## GaN (gallium(III) nitride), (0001) biaxial strain, ε = +3.6%
GGA-PBEsol results
remark: without LO-TO splitting
ω_max(Γ): 646 cm^-1
measured: unstrained GaN (P63mc): highest zone-centre phonon = 692 cm⁻¹ (300 K, inelastic x-ray scattering)

## N4SiSnZn2 [Pc]
MACE-MPA-0 (machine-learned potential) results
remark: without LO-TO splitting
ω_max(Γ): 771 cm^-1

## SrPbTi2O6 [Fm-3m]
PW91 results
remark: without LO-TO splitting
ω_max(Γ): 805 cm^-1

## Mn6RuPtN2 [P4/mmm]
SevenNet-0 (machine-learned potential) results
remark: without LO-TO splitting
ω_max(Γ): 485 cm^-1

## HgMgSeTe [P3m1]
r²SCAN results
remark: without LO-TO splitting
ω_max(Γ): 246 cm^-1

## Ge (germanium) [P43212], uniaxially strained by +2.4% along [110]
GGA-PBEsol results
remark: without LO-TO splitting
ω_max(Γ): 278 cm^-1
measured: unstrained Ge (diamond, Fd-3m): highest zone-centre phonon = 300.7 cm⁻¹ (single crystal, 298 K, Raman scattering)

## CoNi2Cu2 [R3m]
EAM (force field) results
remark: without LO-TO splitting
ω_max(Γ): 295 cm^-1

## marcasite-type ruthenium diantimonide, (001) biaxial strain, ε = -2%
GGA-PBEsol results
remark: without LO-TO splitting
ω_max(Γ): 270 cm^-1

## MoTe2 (molybdenum(IV) telluride), two-dimensional crystal, biaxial in-plane strain ε = +2%
Stillinger-Weber (force field) results
remark: without LO-TO splitting
ω_max(Γ): 332 cm^-1

## Mo2W [P-3m1], ε = +2.4% along [0001], all other strain components zero
PET-OMAD-S (machine-learned potential) results
remark: without LO-TO splitting
ω_max(Γ): 224 cm^-1

## ZrTi2MoN4 [R3m]
PET-MAD-S 1.6 (machine-learned potential) results
remark: without LO-TO splitting
ω_max(Γ): 566 cm^-1

## Co3Cu5 [Im-3m]
MACE-MPA-0 (machine-learned potential) results
remark: without LO-TO splitting
ω_max(Γ): 254 cm^-1

## wurtzite gallium(III) phosphide [P63mc]
r²SCAN results
remark: without LO-TO splitting
ω_max(Γ): 379 cm^-1
measured: GaP (F-43m): highest zone-centre phonon = 364.8 cm⁻¹ (far-infrared ellipsometry)

## zincblende cadmium(II) selenide [F-43m]
bond-order (force field) results
remark: without LO-TO splitting
ω_max(Γ): 226 cm^-1
measured: zone-centre TO phonon = 169 cm⁻¹ (zincblende, 300 K)

## Pb2SSe [R-3m], +0.75% biaxial strain in the (0001) plane
PET-MAD-S 1.6 (machine-learned potential) results
remark: without LO-TO splitting
ω_max(Γ): 187 cm^-1

## hcp Fe [P63/mmc]
optB88-vdW results
remark: without LO-TO splitting
ω_max(Γ): 399 cm^-1

## Ag5CuSn2 [Pmm2]
PW91 results
remark: without LO-TO splitting
ω_max(Γ): 165 cm^-1

## AlZn [R-3m], +3% (0001) biaxial strain, out-of-plane dimension fixed
GGA-PBE results
remark: without LO-TO splitting
ω_max(Γ): 247 cm^-1

## CdMgTe3Zn [P3m1]
GGA-PBEsol results
remark: without LO-TO splitting
ω_max(Γ): 267 cm^-1

## tetragonal perovskite barium titanium oxide, (100) biaxial strain, ε = +2.4%
PET-OMAD-S (machine-learned potential) results
remark: without LO-TO splitting
ω_max(Γ): 560 cm^-1
measured: unstrained BaTiO3 (P4mm): highest zone-centre phonon = 515 cm⁻¹ (single crystal, Raman)

## BaN3Sn [Pm-3m], P = 6 GPa
r²SCAN results
remark: without LO-TO splitting
ω_max(Γ): 707 cm^-1

## 1T-tin(IV) selenide, P = 6 GPa
DFT-LDA results
remark: without LO-TO splitting
ω_max(Γ): 243 cm^-1

## CoPtRu2Si8 [R3m]
MACE-MPA-0 (machine-learned potential) results
remark: doubtful: it relaxed to a cell whose proportions differ from the given one's by over 8%; without LO-TO splitting
ω_max(Γ): 374 cm^-1

## ordered Hf1.5Zr0.5N [Amm2]
PET-OMAD-S (machine-learned potential) results
remark: without LO-TO splitting
ω_max(Γ): 546 cm^-1